formula & space group & system & method & remark & result & measured \\
\hline
CClN & Pmmn & at 3 GPa & LDA & - & lowest optical phonon at the zone centre (negative if imaginary) 108.0 cm⁻¹ & - \\
CsHgNO$_3$Cl$_2$ & P6$_3$/mmc & -0.5% biaxial strain in the (10-10) plane & r2SCAN & - & electron effective mass 1.06 m_e & - \\
CH$_2$N$_4$ & P1 & - & RPA@r2SCAN & - & formation energy 0.32 eV/atom & formation enthalpy 237.1 kJ/mol (quoted from the NIST WebBook) \\
Ba$_2$GaSbO$_6$ & Fm$\bar{3}$m & - & PBEsol & - & Poisson's ratio (Hill average) 0.258; longitudinal speed of sound in a polycrystal 6.160 km/s; transverse speed of sound in a polycrystal 3.517 km/s; elastic Debye temperature 494.9 K & - \\
Ga4B3As7 & R3m & - & r2SCAN & - & hole mass (harmonic mean over directions) 0.154 m_e & - \\
Sc$_3$GaAl$_4$N$_8$ & Cm & -2% biaxial strain in the (010) plane & r2SCAN & doubtful & hole mass (harmonic mean over directions) 3.168 m_e & - \\
Na$_3$AlF$_6$ & I4/mmm & at 5 GPa & PBEsol & doubtful & hole mass (harmonic mean over directions) 4.793 m_e & - \\
InAlPSb & P2$_1$/m & -1% biaxial strain in the (001) plane & LDA & - & density of states within about 0.2 eV of the Fermi level 0.341 states/eV per atom & - \\
HgSiSbAs & I2$_1$2$_1$2$_1$ & - & PET-MAD-S 1.6 (machine-learned potential) & - & bulk modulus 58 GPa & - \\
WNi7 & Fm-3m & +0.8% uniaxial strain along [111] & r2SCAN & - & computed band gap 0.00 eV & - \\
MgLu$_2$S$_3$ & P$\bar{3}$m1 & - & PBEsol & - & lowest optical phonon at the zone centre (negative if imaginary) 95.45 cm⁻¹ & - \\
Sn$_2$VSe$_4$Te$_2$ & P3m1 & - & r2SCAN+D3(BJ) & doubtful: it includes the strain energy of another functional's geometry & formation energy -0.19 eV/atom & - \\
Na2UF6 & Immm & - & HSE06 & - & largest spin moment on one atom 1.982 μB & - \\
TiSe$_2$ & R$\bar{3}$m & - & HSE12s & - & density of states within about 0.2 eV of the Fermi level 0.065 states/eV per atom & - \\
TiPt2S2Se4 & P-3m1 & +1% biaxial strain in the (0001) plane & rev-vdW-DF2 & - & density of states within about 0.2 eV of the Fermi level 0.398 states/eV per atom; energy relative to the unstrained cell 1.857 meV/atom; mean in-plane stress, positive in tension 1.488 GPa & - \\
C$_8$H$_{18}$N$_2$Se$_4$ & C2/m & - & mBEEF & - & hole mass (harmonic mean over directions) 2.559 m_e & - \\